Simulation summary

Crystal, Space group, System, experimental value, Theory, Result
magnesium ferrite, Imma, -, "MgFe2O4 (α, cubic, Fd-3m): formation enthalpy = -1428 kJ/mol, or -2.114 eV/atom", revPBE, formation energy per atom -1.58 eV atom⁻¹
aluminum nitride, -, -, "bulk modulus = 210 GPa (wurtzite, 300 K, adiabatic, derived from single-crystal stiffnesses)", rev-vdW-DF2, compression modulus 198 GPa
Sb5O7I, P21/c, -, -, vdW-DF2, unit-cell edge length a 7.125 Å; unit cell dimension b 13.129 Å; lattice parameter c 14.229 Å; lattice parameter β 120.76 degrees
Li₂WO₃(TeO₃), P2₁/c, -, -, HSE06+D3, calculated bandgap energy 4.82 eV
rock-salt SmTe, Fm-3m, 4f electrons in the valence, "band gap = 0.63 eV (cubic, 4f-5d transition)", r²SCAN0, calculated minimum direct energy gap 1.73 eV
tin selenohypodiphosphate, P2₁/c, -, band gap = 1.73 eV (single crystal), r²SCANh, calculated bandgap energy 2.04 eV
α′-gallium(III) sulfide, Cc, -, band gap = 2.8 eV, revPBE+D3, calculated bandgap energy 1.90 eV
orthorhombic silicon diselenide, Ibam, -, "a = 5.76, b = 6.03, c = 9.76 Å (diffraction, on the paper's own axes)", HSE06, unit-cell edge length a 6.517 Å; unit cell dimension b 11.108 Å; lattice parameter c 5.892 Å
spinel ZnFe2O4, Fd-3m, -, "C44 = 75.9 GPa (single crystal, 0 K, ultrasound velocity)", PBE+U, elastic modulus C33 222 GPa; elastic modulus C44 83.3 GPa; elastic modulus C66 83.3 GPa
cubic BAs, F-43m, on the r2SCAN structure, "band gap = 1.83 eV (zincblende, single crystal, UV-Vis transmission)", CAM-B3LYP, calculated bandgap energy 4.60 eV
GdAg₂, I4/mmm, -, volume = 21.84 Å³/atom (diffraction), revPBE, atomic volume 23.1 Å^3/atom
cubic nickel oxide, -, -, electronic permittivity = 5.4, HSE06, high-frequency relative permittivity 5.11